DFT results

vdW-DF-C09 run on BiSb₂ScSe₃Te₃ in Pm, two-dimensional crystal, 1L nanosheet (remark: doubtful) finished: conduction band minimum below the vacuum level = 4.70 eV
DFT (PBEsol) run on Ga2AlAs3 in P3m1, (11-20) surface, 10.0 Å film finished: conduction band minimum below the vacuum level = 4.41 eV
HSE06 hybrid DFT run on Sn2SSe3 in P-3m1, sheet, 1 layer finished: conduction band minimum below the vacuum level = 5.18 eV
r2SCAN meta-GGA run on scheelite-type PbWO4 in I41/a, (001) surface, 14.9 Å film finished: conduction band minimum below the vacuum level = 3.84 eV
DFT (PBE) run on rock-salt BaO in Fm-3m, (110) surface, 9.9 Å film finished: conduction band minimum below the vacuum level = 1.30 eV [expt.: BaO (Fm-3m): electron affinity = 0.6 eV (approximate, oxide cathode, photoemission and absorption thresholds)]
DFT (PBE) run on (10-10)-oriented Al₆As₅P surface in P31m, t_film = 12.0 Å finished: conduction band minimum below the vacuum level = 3.84 eV
PBE0@PBE run on (11-20)-oriented alpha-gallium nitride surface, t_film = 4.8 Å finished: conduction band minimum below the vacuum level = 3.56 eV [expt.: GaN (P63mc): electron affinity = 4.1 eV (n-type)]
DFT-LDA run on HfSiC2 in R3m, (11-20) surface, 8.2 Å film finished: conduction band minimum below the vacuum level = 3.14 eV
DFT-LDA run on α-quartz GeO2 in P3121, (0001) surface, 7.5 Å film finished: conduction band minimum below the vacuum level = 5.61 eV
DFT-LDA run on (1 1 0)-oriented zinc-blende Si₀.₅Ge₀.₅ surface in F-43m, H-capped slab of thickness 9.9 Å finished: conduction band minimum below the vacuum level = 3.64 eV
DFT (PBEsol) run on 1T-hafnium disulfide, two-dimensional crystal, 3-layer stack finished: conduction band minimum below the vacuum level = 5.37 eV
DFT (PBEsol) run on (0001)-oriented β-silicon nitride surface in P6₃/m, t_film = 4.4 Å finished: conduction band minimum below the vacuum level = 4.60 eV [expt.: Si3N4 (amorphous): electron affinity = 2.1 eV]
r2SCAN meta-GGA run on ZrO2 in P42/nmc, (100) surface, 7.2 Å film finished: conduction band minimum below the vacuum level = 2.17 eV [expt.: ZrO2 (phase not stated): electron affinity = 2.07 eV]
DFT-LDA run on (1 0 0)-oriented matlockite ClFPb surface, t_film = 6.1 Å finished: conduction band minimum below the vacuum level = 3.31 eV
DFT-LDA run on epsilon-indium monoselenide, two-dimensional crystal, 3-layer stack finished: conduction band minimum below the vacuum level = 5.12 eV [expt.: InSe (layered, R3m): electron affinity = 4.45 eV (few layers)]
PBE+D3 run on (11-20)-oriented ordered Mg₀.₅Zn₀.₅O surface in R-3m, t_film = 6.0 Å finished: conduction band minimum below the vacuum level = 4.05 eV
r2SCAN meta-GGA run on (11-20)-oriented Be₄CdS₃Se₂ surface in R3m, t_film = 3.6 Å finished: conduction band minimum below the vacuum level = 2.99 eV
r2SCAN meta-GGA run on HfO₂ (hafnium oxide), thin (100)-oriented layer, ~10 Å thick, outermost O replaced by Se finished: conduction band minimum below the vacuum level = 4.76 eV
r2SCAN meta-GGA run on (0 1 0)-oriented BaCClNS surface in P2₁/m, t_film = 9.1 Å finished: conduction band minimum below the vacuum level = 1.48 eV
DFT (PBEsol) run on NiO2, sheet, under -1.5% of biaxial strain in its plane finished: conduction band minimum below the vacuum level = 6.84 eV
DFT (PBEsol) run on InBi (indium bismuthide), thin (100)-oriented layer, ~7 Å thick, outermost Bi replaced by P finished: conduction band minimum below the vacuum level = 4.38 eV
DFT (PBE) run on (0 1 0)-oriented Ge₂N₂O surface in Cmc2₁, t_film = 8.8 Å finished: conduction band minimum below the vacuum level = 4.94 eV
PW91 run on (1 1 0)-oriented beta-mercury sulfide surface, t_film = 10.4 Å finished: conduction band minimum below the vacuum level = 5.03 eV
DFT (PBEsol) run on (11-20)-oriented ordered AlAs₀.₅Sb₀.₅ surface in R3m, t_film = 18.7 Å finished: conduction band minimum below the vacuum level = 4.40 eV
HSE06 hybrid DFT run on (0 1 0)-oriented Al₂GaInSb₄ surface in Cm, t_film = 4.4 Å finished: conduction band minimum below the vacuum level = 3.57 eV
WC run on (0001)-oriented AlGaO₃ surface in R-3, t_film = 17.9 Å finished: conduction band minimum below the vacuum level = 3.05 eV
optB88-vdW run on BiGeSbTe₄ in R3m, two-dimensional crystal, 2-layer stack (remark: doubtful) finished: conduction band minimum below the vacuum level = 4.23 eV
DFT (PBE) run on Bi₂GeTe₄, S_Te (next to 3 Bi) in a sheet, sublattice concentration 1/16 (remark: doubtful) finished: conduction band minimum below the vacuum level = 4.47 eV
PBE+D4 run on (11-20)-oriented Bi₂Mg₂Sr surface in P-3m1, t_film = 4.8 Å finished: conduction band minimum below the vacuum level = 3.22 eV
revPBE+D3(BJ) run on InS (indium monosulfide) in R3m, two-dimensional crystal, 2-layer stack finished: conduction band minimum below the vacuum level = 4.77 eV
DFT (PBEsol) run on (0001)-oriented ilmenite nickel titanate surface, t_film = 9.0 Å (remark: not the ground state) finished: conduction band minimum below the vacuum level = 6.41 eV
HSE06@PBE run on r-boron nitride in R3m, two-dimensional crystal, 3-layer stack (remark: doubtful) finished: conduction band minimum below the vacuum level = 0.84 eV [expt.: BN (cubic, F-43m): electron affinity = -0.3 eV]